HSE06 run on cubic TaKO3 finished: calculated band gap = 3.1 eV; vs lab value: band gap 3.6 eV (powder, diffuse reflectance absorption spectroscopy)
PBE run on antifluorite Li2Te (space group Fm-3m), 6 GPa finished: static dielectric constant = 7
HSE06 run on rock-salt RbCl (space group Fm-3m) finished: calculated band gap = 6.4 eV; vs lab value: band gap 8.2 eV (rocksalt, 80 K, direct, Γ15(3/2)-Γ1 interband threshold, optical absorption)
PBEsol run on PdFeB2 (space group I-4m2), lattice fixed to that of FeCoB2 finished: density of states within about 0.2 eV of the Fermi level = 0.578 states/eV per atom, spin polarisation near the Fermi level = -69.65 %, largest spin moment on one atom = 0.632 μB
LDA run on α-GeTe (space group R3m), (0001) in-plane biaxial strain of -2.4% finished: energy relative to the unstrained cell = 10.40 meV/atom, mean in-plane stress, positive in tension = -2.747 GPa
PBEsol run on CoBaSO (space group Cmcm), AFM, alternating (001) planes finished: magnetic moment = 0.0 μB per atom
r2SCAN run on NiCo2 (space group P-3m1) finished: magnetic moment = 1.4 μB per atom
optB88-vdW run on NbN (space group Fm-3m), 7.5 GPa finished: volume = 11 Å³ per atom; vs lab value: NbN (Fm-3m) at ambient pressure: volume 10.50 Å³/atom (diffraction)
SCAN run on Cu2LaGe2 (space group I4/mmm) finished: density of states within about 0.2 eV of the Fermi level = 0.261 states/eV per atom
PBE run on PbGaHf6 (space group Pm-3), lattice fixed to that of Ta6GaPb finished: density of states within about 0.2 eV of the Fermi level = 0.987 states/eV per atom
BLYP run on BiSb5Se2Te7, sheet finished: electron effective mass = 0.12 electron masses
r2SCAN run on MoW2TaN4 (space group P-3m1), (0001) in-plane biaxial strain of -0.8% finished: strain normal to the (0001) plane = 0.474 %
PBE run on AlBi2ScO6 (space group R3) finished: volume = 16 Å³ per atom
HSE06@PBE run on ordered GaP0.75As0.25 (space group Cm) finished: calculated band gap = 2.0 eV; vs lab value: GaP0.75As0.25 (alloy, F-43m): band gap 2.12 eV (300 K, indirect, single-crystal epitaxial film, optical measurement)
PET-OMAD-S (machine-learned potential) run on InCl3, sheet (remark: without LO-TO splitting) finished: highest zone-center phonon = 287 cm⁻¹
PET-OMat-S (machine-learned potential) run on cubic Laves phase Rh2Ca, 10 GPa finished: lowest optical phonon at the zone centre (negative if imaginary) = 76.64 cm⁻¹
GFN1-xTB (tight binding) run on ordered Ge0.5Si0.5C (space group P-4m2), (001) in-plane biaxial strain of -0.75% finished: hole mass (harmonic mean over directions) = 0.661 m_e, energy relative to the unstrained cell = 1.360 meV/atom, mean in-plane stress, positive in tension = -2.470 GPa
PBEsol run on Al3Ga2P2As3 (space group R3m) finished: electron effective mass = 0.33 electron masses
PBE+D3(BJ) run on Bi2AuAgK4 (space group C2/m), (100) in-plane biaxial strain of +0.5% finished: energy relative to the unstrained cell = 0.149 meV/atom, mean in-plane stress, positive in tension = 0.135 GPa
PBE run on NiK2F6 (space group Fm-3m) (remark: without LO-TO splitting) finished: highest zone-center phonon = 608 cm⁻¹; vs lab value: highest zone-centre phonon 658 cm⁻¹ (nu3 Ni-F stretch)
LDA run on NiCoSi2 (space group Pmn21), (001) in-plane biaxial strain of +2% finished: density of states within about 0.2 eV of the Fermi level = 0.327 states/eV per atom, energy relative to the unstrained cell = 9.820 meV/atom, mean in-plane stress, positive in tension = 6.766 GPa
r2SCAN run on Hf5Sc (space group P-62m), 2 GPa finished: density of states within about 0.2 eV of the Fermi level = 0.600 states/eV per atom
PBEsol run on Pt6GeSi2 (space group P31m), +2.25% biaxial strain in (0001), no Poisson relaxation (remark: doubtful: the cells may differ in a second way, such as a distortion that only some of them made, so their differences needn't come from the stated change) finished: energy relative to the unstrained cell = 15.55 meV/atom
HSE06 run on ZrTi3S8, sheet finished: electron affinity = 5.5 eV
PBE run on Zn2Pb4SeTe5 (space group Pm) finished: electron effective mass = 0.39 electron masses
PBEsol run on NdLaO3 (space group P3m1) finished: largest spin moment on one atom = 2.795 μB
PBEsol run on Zr5SiN8 (space group I-4) (remark: doubtful) finished: hole mass (harmonic mean over directions) = 1.533 m_e
TPSS run on HfAlLuO5 (space group Amm2), 6 GPa finished: calculated smallest direct gap = 3.927 eV
MACE-MPA-0 (machine-learned potential) run on RuCr2PdP4 (space group P-3m1), +2.4% biaxial strain in (0001), no Poisson relaxation finished: energy relative to the unstrained cell = 15.17 meV/atom, mean in-plane stress, positive in tension = 7.160 GPa
PBEsol run on FeRuBr6, sheet, +0.8% in-plane biaxial strain (remark: doubtful) finished: work function = 5.8 eV
CHGNet 0.3.0 (machine-learned potential) run on NiW (space group P4/mmm), (001) in-plane biaxial strain of -1.6% finished: energy relative to the unstrained cell = 4.136 meV/atom, mean in-plane stress, positive in tension = -3.154 GPa
PET-OMat-S (machine-learned potential) run on CrAuZn2 (space group P4/mmm) (remark: not the ground state) finished: elastic constant C11 = 89.13 GPa, elastic constant C12 = 90.92 GPa, elastic constant C13 = 79.27 GPa, elastic constant C33 = 160.6 GPa, elastic constant C44 = 55.51 GPa